First-principles data

Formula & Symmetry & Case & lab value & Method & Remark & Theoretical VBM–CBM gap [eV] \\
\hline
ordered Mg0.5Cd0.5S0.5Se0.5 & R3m & - & - & WC & - & 1.7 \\
ordered Ge0.5Si0.5O2 & Cmmm & (010) facet, 6.2 Å slab & - & PBE0@PBE & - & 5.0 \\
NbSSe & P63mc & - & - & PBE+D3(BJ) & - & 0.0 \\
ordered In0.5Al0.5N & Pmn21 & (100) facet, 4.9 Å slab & In0.5Al0.5N (alloy, wurtzite, P63mc): optical gap = 2.56 eV (film, sputtered on sapphire, degenerate n-type 10^20-10^21 cm-3, Burstein-Moss shifted) & HSE06@PBE & - & 1.8 \\
InGaS3 & R32 & (10-10) surface, 3.7 Å film & bulk InGaS3 (P61): band gap = 2.73 eV (imaging spectroscopic ellipsometry) & PBE+D4 & - & 1.7 \\
Hg2STe2Zn & Imm2 & (010) facet, 8.8 Å slab & - & HSE & - & 1.3 \\
B20 cobalt monogermanide & - & (001) facet, 6.8 Å slab & bulk CoGe (P213): band gap = 0 eV (metallic, no gap) & GGA-PBEsol & - & 0.0 \\
AuCoH4O4 & P-1 & sheet, 2 monolayers & - & rVV10 & doubtful: the cells may differ in a second way, such as a distortion that only some of them made, so their differences needn't come from the stated change & 0.3 \\
AlAs6Ga2In3 & P3m1 & - & - & DFT-LDA & - & 0.0 \\
Ag3NbS4 & P-43m & - & - & HSE06@PBE & - & 2.8 \\
La4AlGa3O12 & R-3 & - & - & GGA-PBEsol & - & 4.2 \\
Mg2CdZnO4 & R3m & (11-20) surface, 4.7 Å film & - & HSE & - & 2.4 \\